{"compound": "Sc2InN3", "space_group": "I4/mmm", "system": "(110) surface plane, 9.1 Å slab", "method": "DFT-PBEsol", "E_vac − E_VBM [eV]": 4.13}
{"compound": "ordered Hf0.5Zr0.5O2", "space_group": "Pc", "system": "(010) surface plane, 15.0 Å slab", "method": "DFT-PBE", "E_vac − E_VBM [eV]": 7.12}
{"compound": "sphalerite ZnSe", "system": "(110) surface plane, 6.0 Å slab", "observed": "ionisation energy 6.82 eV ((110) face)", "method": "DFT-r2SCAN", "E_vac − E_VBM [eV]": 5.94}
{"compound": "BAlN2", "space_group": "P3m1", "system": "(11-20) surface plane, 7.1 Å slab", "method": "PBE+D3(BJ)", "E_vac − E_VBM [eV]": 4.94}